BaCu2SnSe4 (Ama2): calculated and measured properties

Volume
- calculated, HSEsol: 25.79 Å³/atom
- calculated, HSE06+D3: 25.15 Å³/atom
- calculated, r2SCAN+rVV10: 26.11 Å³/atom
- calculated, MACE-MPA-0 (machine-learned potential): 27.35 Å³/atom
- calculated, hybrid DFT (HSE06): 26.92 Å³/atom
- calculated, PET-OMAD-S (machine-learned potential): 25.74 Å³/atom
- calculated, DFT (PBE): 27.44 Å³/atom
- calculated, DFT (r2SCAN): 26.7 Å³/atom
- calculated, DFT (PBEsol): 25.65 Å³/atom
- experiment: 26.37 Å³/atom (298 K, diffraction)

Density
- calculated, DFT (PBEsol): 5.66 g/cm³
- calculated, hybrid DFT (HSE06): 5.39 g/cm³
- calculated, HSE06+D3: 5.77 g/cm³
- calculated, DFT (PBE): 5.287 g/cm³
- calculated, r2SCAN+rVV10: 5.56 g/cm³
- calculated, DFT (r2SCAN): 5.43 g/cm³
- calculated, HSEsol: 5.63 g/cm³
- experiment: 5.555 g/cm³ (orthorhombic, calculated from X-ray cell)
- experiment: 5.501 g/cm³ (orthorhombic, X-ray density)

Band gap
- calculated, HSE06+D3: 1.75 eV
- calculated, DFT (PBE): 0.41 eV
- calculated, hybrid DFT (HSE06): 1.57 eV
- calculated, DD-RSH-CAM with spin-orbit coupling: 1.99 eV
- calculated, DD-r2SCANH with spin-orbit coupling: 1.49 eV
- calculated, DFT (PBEsol): 0.47 eV
- calculated, DFT (r2SCAN): 0.76 eV
- calculated, an optimally tuned hybrid with spin-orbit coupling: 1.85 eV
- calculated, HSEsol: 1.36 eV
- calculated, r2SCAN+rVV10: 0.78 eV
- experiment: 1.72 eV (powder)

Debye temperature
- calculated, r2SCAN+rVV10: 226 K
- experiment: 219.4 K (polycrystal, calorimetric, T^3 term of low-temperature heat capacity)
- experiment: 210 K (polycrystal, calorimetric, Cp/T against T^2)